First-principles data

[r2SCAN] Hf8C3N3 in C2/m, C2/m-ordered, unlike-pair fraction 67%: volume per atom = 13.6 A^3/atom
[r2SCAN] palladium(II) selenite, freestanding sheet: E_vac − E_VBM = 5.55 eV
[PET-OMAD-S (machine-learned potential)] Ge7Si in Amm2, +6.75% shear strain between [001] and [100]: total energy per atom referenced to zero strain = 16.24 meV/atom, shear stress σ_s = 3.362 GPa
[PBEsol] La2BiO2 in I4/mmm: volume per atom = 22.8 A^3/atom
[LDA] K2PtF4 in Fmmm (remark: doubtful: it relaxed to a cell whose proportions differ from the given one's by over 8%): volume per atom = 16.7 A^3/atom
[PET-OMat-S (machine-learned potential)] Pd3Ir in C2/c: lowest zone-center optical phonon frequency (negative if imaginary) = 99.28 cm^-1
[PET-MAD-S 1.6 (machine-learned potential)] La2YScO6 in Amm2, at a pressure of 10 GPa: volume per atom = 14.0 A^3/atom
[rev-vdW-DF2] CuSn3O4 in P4/mmm: volume per atom = 15.7 A^3/atom
[r2SCAN] TaP in I41md, +3.38% shear strain between [100] and [001]: lowest zone-center optical phonon frequency (negative if imaginary) = 141.0 cm^-1
[r2SCAN+rVV10+SOC] Sc3InGa2N6 in P3m1, -1.2% biaxial strain in the (0001) plane: total energy per atom referenced to zero strain = 5.130 meV/atom, half-trace of the in-plane stress tensor (compression negative) = -6.444 GPa
[PET-MAD-S 1.6 (machine-learned potential)] CuNiSeTe in R3m, at a pressure of 12 GPa: volume per atom = 16.1 A^3/atom
[PBEsol] LaLuTaNbO8 in P2, +2% isotropic strain within the (010) plane: orientationally averaged effective hole mass (harmonic average) = 1.872 m₀, total energy per atom referenced to zero strain = 9.092 meV/atom, half-trace of the in-plane stress tensor (compression negative) = 5.840 GPa
[PBE] Ti2Mo2C3 in R3m, -1% biaxial strain in the (0001) plane: volume per atom = 11.3 A^3/atom
[PBEsol] CoAg2Cu in Ama2, ε_[010] = -2%, uniaxial: unit-cell edge length a = 4.341 Å, b = 9.358 Å, cell length c = 5.463 Å, calculated density = 10.12 g/cm^3, mean nearest-neighbour distance = 2.558 Å, d_min(Cu–first shell) = 2.483 Å
[optB88-vdW] Heusler TaRu2Al: theoretical electronic band gap = 0.00 eV
[rigid-ion Morse (force field)] MgZn5O6 in Cm: lowest zone-center optical phonon frequency (negative if imaginary) = 96.87 cm^-1
[WC] AgAl3 in P4/mmm (remark: doubtful): mean magnitude of the group velocity on the Fermi surface = 10.95 10⁵ m/s
[Stillinger-Weber (force field)] Zn2CdHgTe4 in P-42m: lowest zone-center optical phonon frequency (negative if imaginary) = 65.00 cm^-1
[PET-OMat-S (machine-learned potential)] SnGeSi2O8 in P1, +1.6% axial strain along [001] at fixed cross-section: total energy per atom referenced to zero strain = 1.637 meV/atom, uniaxial stress (tension positive) = 1.882 GPa
[LDA] Ag3In in P-3m1, -2.4% isotropic strain within the (0001) plane: lowest zone-center optical phonon frequency (negative if imaginary) = 50.39 cm^-1
[RPBE] PtNiSi in Amm2: volume per atom = 13.6 A^3/atom
[rVV10] hcp elemental magnesium in P63/mmc: lowest zone-center optical phonon frequency (negative if imaginary) = 125.7 cm^-1
[PBE] K2Sn2AsSb in P3m1, ε_[1-100] = +2%, uniaxial (remark: doubtful: the gap is so narrow that the bands may be inverted): CBM effective mass = 0.24 m₀
[PBE] HfCrAlC in P63mc, at the lattice parameters of TiCrAlC: total magnetic moment per atom = 0.12 μB per atom
[HSE06@PBE] WSSe in P3m1: theoretical electronic band gap = 1.09 eV; vs experimental value: WSSe (P3m1): optical gap 1.84 eV (film, 1 layer, photoluminescence band centre)
[r2SCAN] PbCdSe2 in R3m (remark: doubtful: it includes the strain energy of another functional's geometry): enthalpy of formation = -0.59 eV/atom
[SevenNet-l3i5 (machine-learned potential)] hafnium zirconate in P21/c, under +3.38% shear between [001] and [010]: total energy per atom referenced to zero strain = 7.483 meV/atom, shear stress σ_s = 5.441 GPa
[r2SCANh] In2Ga3AlP6 in P3m1, at the lattice parameters of In2Ga3AlAs6: theoretical lowest direct bandgap = 1.279 eV
[PET-OMAD-S (machine-learned potential)] Mo6GaBi in Pm-3: enthalpy of formation = 0.13 eV/atom
[PBEsol] YSc2InN4 in Pmmm, +3% isotropic strain within the (100) plane: longest N bond length in the first coordination shell = 2.406 Å, strain perpendicular to the (100) plane = -1.381 %
[PBE] Zn4S3O in P3m1, -1% biaxial strain in the (0001) plane: theoretical electronic band gap = 0.74 eV
[r2SCAN+D4] RbKCa2F6 in Fm-3m, ε_[001] = +2%, uniaxial (remark: doubtful): orientationally averaged effective hole mass (harmonic average) = 3.757 m₀